First-principles data

BaGa2Se2Te2 in Cccm, No. 66 by GGA-PBEsol (remark: without LO-TO splitting) => ω_max(Γ) 258 cm-1
Cu2InMnSe4 in I-42m by OFR2 (remark: doubtful: it includes the strain energy of another functional's geometry) => heat of formation -0.44 eV/atom
chalcopyrite CuInS2, (001)-plane biaxial strain: +1% by PET-MAD-S 1.6 (machine-learned potential) (remark: without LO-TO splitting) => ω_max(Γ) 311 cm-1 [measured: unstrained CuInS2 (I-42d): highest zone-centre phonon 328 cm⁻¹ (infrared spectroscopy)]
SnCdSeTe in Pmc2_1, No. 26, constrained to the SnGeSeTe lattice by HSEsol => calculated band-gap energy 0.00 eV
hexagonal close-packed Os by r²SCAN => isotropic shear modulus μ (Hill approximation) 272.8 GPa, E_Hill 677.5 GPa, C11 774.2 GPa, C12 263.2 GPa, C13 244.1 GPa, C33 890.0 GPa [measured: shear modulus 275.2 GPa (single crystal, Hill average of measured single-crystal constants), Young's modulus 620 GPa (hexagonal, 298 K), C11 749.5 GPa (single crystal, 300 K), C12 229.9 GPa (single crystal, 300 K), C13 217.8 GPa (single crystal, 300 K), C33 819.9 GPa (single crystal, 300 K)]
Al5As4Sb in Imm2, No. 44 by DFT-LDA => electron effective mass 0.32 mₑ
KLiHgS2 in I-4m2 by r²SCAN+rVV10 => calculated band-gap energy 1.42 eV
Au3SF2 in Immm, No. 71, [100] axis strained uniaxially by +0.8% by vdW-DF2 => average DOS within approximately ±0.2 eV of the Fermi level 0.287 states/eV per atom, energy relative to the unstrained structure 0.188 meV per atom, uniaxial stress σ (positive in tension) 0.310 GPa
CsLiMnTe2 in I-4m2, No. 119 by r²SCAN (remark: not the ground state) => mean atomic volume 33.1 Å^3/atom
SrCaPtZn in F-43m, No. 216 by GGA-PBEsol => calculated band-gap energy 0.00 eV
SrLi2Al3 in P6/mmm, No. 191 by r²SCAN => mean atomic volume 20.5 Å^3/atom
tetragonal Fe2B in I4/mcm, No. 140, pressure: 8 GPa by HSE12s (remark: doubtful; without LO-TO splitting) => ω_max(Γ) 609 cm-1
Zn2TeSe in P-4m2, No. 115 by PET-MAD-S 1.6 (machine-learned potential) => E_mix (ref. ZnTe and ZnSe, both F-43m) 21.78 meV per atom
CuSi2P3 in Imm2, No. 44, (100)-plane biaxial strain: -2% by DFT-LDA => calculated band-gap energy 0.00 eV
AgZn2GaS4 in I-42m, No. 121 by HSE => electron effective mass 0.19 mₑ
NbAu5 in Cmmm, No. 65, [001] axis strained uniaxially by -2.4% by r²SCAN+D3(BJ) => mean atomic volume 17.3 Å^3/atom
Sn3PbO6 in R3 by SevenNet-0 (machine-learned potential) => largest normal-mode wavenumber at the simulation cell's Brillouin-zone center 538.8 cm-1
In2GeS in I-42d, No. 122 by r²SCAN => mean atomic volume 27.8 Å^3/atom
AlGa3Si2O10 in Pnn2, No. 34 by r²SCAN => electron effective mass 0.39 mₑ
SrZrP2O8 in C2/m by r²SCAN => lattice parameter a 8.327 Å, lattice parameter b 5.339 Å, cell length c 7.553 Å, ρ 3.651 g/cm^3, average nearest-neighbour interatomic distance 1.661 Å, cell angle beta (conventional cell) 92.30 °
Y5Sc3O4 in C2 by GGA-PBEsol => polycrystalline longitudinal sound velocity 5.879 km/s, shear sound speed (polycrystalline) 3.346 km/s, θ_D from the mean sound velocity 423.6 K
Ba2OsO6 in P-3m1, No. 164 by r²SCAN => static dielectric constant κ 22.1
CsAuSe in Cmcm, No. 63 by GW (G₀W₀@PBE) => calculated band-gap energy 2.89 eV
CsGaTe2 in C2/c, No. 15, constrained to the CsGaSe2 lattice by GGA-PBEsol (remark: doubtful) => static dielectric constant κ 10.6
Al3BAs4 in Amm2, No. 38, constrained to the Al3BP4 lattice by GGA-PBEsol => calculated direct gap E_g,dir 0.515 eV
CsLi2SeCl in I4mm by PET-OMAD-S (machine-learned potential) => heat of formation -1.51 eV/atom
RuPd5 in P-62m, No. 189 by GGA-PBEsol (remark: without LO-TO splitting) => ω_max(Γ) 230 cm-1
SnGe6C in Cm, No. 8 by r²SCAN => heat of formation 0.31 eV/atom
Y2O2Te in P-3m1, No. 164 by MACE-MPA-0 (machine-learned potential) => heat of formation -2.97 eV/atom
orthorhombic PtSi in Pnma, No. 62, (100)-plane biaxial strain: +1.5% by r²SCAN => calculated band-gap energy 0.00 eV [measured: unstrained PtSi (B31, Pnma): band gap 0 eV (a metal, no gap)]
CaCu2SiO4 in I-42m, No. 121 by r²SCAN (remark: doubtful) => harmonic mean of the directional hole effective masses 2.881 mₑ
NaTlSeTe in I2_12_12_1, No. 24 by MN12-SX => calculated band-gap energy 1.37 eV